DFT results

Ti-Al-Co compound TiAlCo4 in F-43m; PBEsol (remark: without LO-TO splitting); highest optical phonon frequency at Γ 419 cm^-1
NiCo3F4Br4 in Cm; rVV10; maximum zone-centre phonon frequency ω_max of the modelled cell 357.3 cm^-1; maximum spin magnetic moment on a single atom 2.517 μB; E_mix (ref. CoFBr and NiFBr, both P21/m) 4.573 meV/atom
Hg8S6TeSe in Pm; PET-MAD-S 1.6 (machine-learned potential); bulk modulus B 51 GPa
TiAlSi in P-62m; HSE06; calculated energy gap 0.0 eV
Ga2CuAgTe3S in Cm, +3% biaxial strain parallel to (001), zero out-of-plane strain; r²SCAN+SOC; strain-induced change in total energy 16.26 meV/atom; average in-plane stress (σ_xx + σ_yy)/2 (tensile > 0) 3.066 GPa
AgLiSO4 in I-4; PBEsol; single-crystal elastic constant C33 58.50 GPa; single-crystal elastic constant C44 13.45 GPa; ν (Hill average) 0.391; polycrystalline P-wave velocity 4.218 km/s; transverse elastic wave velocity in the polycrystal 1.787 km/s; θ_D from the mean sound velocity 251.0 K
wurtzite zinc selenide; r2SCAN; volume 23 Å³ per atom; vs measured: volume 22.39 Å³/atom (diffraction)
Rb2AsCl5 in I4mm; LDA; bulk modulus B 18 GPa
Al4CdAs4S in R3m; r2SCAN; volume 23 Å³ per atom
ordered P2Se0.75S0.25 in P1; r²SCAN+D4+SOC (remark: doubtful: it includes the strain energy of another functional's geometry); E_mix (ref. P2Se and P2S, both C2/m) 0.307 meV/atom
Cu3AuInSn in P3m1; r2SCAN; volume 16 Å³ per atom
LaCuIrP2 (lanthanum copper iridium phosphide) in I-4m2; PBEsol; formation enthalpy -0.9 eV per atom
Ag-Ni-Co compound AgNi2Co3 in P4/mmm; LDA; calculated energy gap 0.0 eV
K2SiCl6 in Fm-3m; PBEsol; formation enthalpy -1.6 eV per atom
ordered Si0.5Ge0.5O2 in Pnc2; r2SCAN; formation enthalpy -2.3 eV per atom
brownmillerite In2Sr2O5 in Ima2, uniaxial [100] strain of +1.6%; PET-MAD-S 1.6 (machine-learned potential); strain-induced change in total energy 1.262 meV/atom; uniaxial stress (+ tensile, − compressive) 1.628 GPa